Calculated properties

We ran r2SCAN-L on ordered Sn₀.₂Si₀.₃Ge₀.₅ (space group R3m) and found that its computed band gap is 0.0 eV.

We ran r2SCAN on LaAgF₄ (space group P4/mmm) and found that its computed band gap is 3.2 eV.

When ordered GaP₀.₇₅Sb₀.₂₅ (space group P4̄3m) is calculated with PBEsol+D3(BJ), the computed band gap is 0.4 eV.

We ran HSE06 on SrO₄ (space group C2/c) (remark: doubtful) and found that its computed band gap is 0.6 eV.

When Cs₅H₃F₂ (space group C2/m) is calculated with OFR2, the computed band gap is 3.0 eV.

When K2ZnO2 (space group I4/mmm) is calculated with r2SCAN, the computed band gap is 2.5 eV.

When In₅ScN₆ (space group P31m) is calculated with evGW@r2SCAN, the computed band gap is 1.3 eV.

We ran HSE06+D3(BJ) on WSTe (space group R3m) and found that its computed band gap is 0.8 eV.

We ran optB88-vdW on HfNbInC (space group P3̄m1) and found that its computed band gap is 0.0 eV.

We ran DD-RSH-CAM+SOC on Ca₂LaTaO₆ (space group R3̄) (5 GPa) and found that its computed band gap is 6.7 eV.

We ran LAK on SrTiPt₂Ga (space group I4̄m2) ((001) biaxial strain, ε∥ = -1.5%, ε⊥ = 0) and found that its computed band gap is 0.0 eV.

We ran r2SCAN on Cs₃H₂F (space group Immm) ((001) in-plane biaxial strain of +1.5%) and found that its computed band gap is 3.2 eV.

When SrIrGe₃ (space group Fmm2) is calculated with PBEsol, the computed band gap is 0.0 eV.

We ran PBEsol on AgBiSeF2 (space group Cmcm) and found that its computed band gap is 1.7 eV.

We ran evGW0@PBEsol on ordered Ga₀.₅Al₀.₅N (space group Pmmn) ((100) in-plane biaxial strain of -3%) and found that its computed band gap is 3.8 eV.

We ran rVV10 on ordered ZnSi₀.₅Ge₀.₅Se₃ (space group R3) (under uniaxial strain of -1.5% in the [0001] direction) and found that its computed band gap is 0.0 eV.

When Ga₂AlBSb₄ (space group P4̄2m) is calculated with GW (G0W0@r2SCAN), the computed band gap is 0.5 eV.

We ran r2SCAN on MoW₂B₆ (space group R3̄m) and found that its computed band gap is 0.0 eV.

We ran M11 on Mg₃Sn₂Te₅ (space group C2/m) and found that its computed band gap is 4.5 eV.

When HfTaMo₂C₄ (space group Cmmm) is calculated with r2SCAN, the computed band gap is 0.0 eV.

We ran DD-RSH-CAM on RhAl₃S₆ (space group R3̄) (under uniaxial strain of -0.8% in the [0001] direction) and found that its computed band gap is 2.0 eV.

We ran rMS-RPBEl on VNbC₂ (space group P6̄m2) and found that its computed band gap is 0.0 eV.

When Rb₂Cd₂F₄BrCl (space group I4mm) (2 GPa) is calculated with PBE0, the computed band gap is 5.1 eV.

When ordered Ba₀.₅Ca₀.₅AgAs (space group P3̄m1) ((112̄0) in-plane biaxial strain of +2%) is calculated with HSE06, the computed band gap is 0.3 eV.

We ran r2SCAN on Ti₂W₃CN₄ (space group P3m1) and found that its computed band gap is 0.0 eV.

When MnNi2Ga (space group P4/mmm) is calculated with HSE06 (remark: doubtful: it relaxed to a cell whose proportions differ from the given one's by over 8%), the computed band gap is 0.0 eV. As measured, MnNi2Ga (phase not stated) has a band gap of 0 eV (metallic, no gap).

When TeS₂ (space group P3̄m1) is calculated with HSE06+D3(BJ), the computed band gap is 0.7 eV.

When β-HgS (under uniaxial strain of +0.5% in the [001] direction) is calculated with HSEsol, the computed band gap is 0.3 eV. Experiment gives HgS (F-43m) an optical gap of 0.54 eV (film, absorption edge from transmission and reflection).

We ran r2SCAN on AlNbO₄ (space group F4̄3m) (in the AlVO₄ lattice) and found that its computed band gap is 5.7 eV.

When Sr₂PbSe₃ (space group P3̄m1) is calculated with HSE06, the computed band gap is 2.4 eV.

We ran HSE12s on ordered Ta₀.₅Nb₀.₅ (space group Fd3̄m) and found that its computed band gap is 0.0 eV.

We ran HSE06 on CsRbK2Cd4As4 (space group C2/m) (+2.4% uniaxial strain along [001], other dimensions held) and found that its computed band gap is 0.4 eV.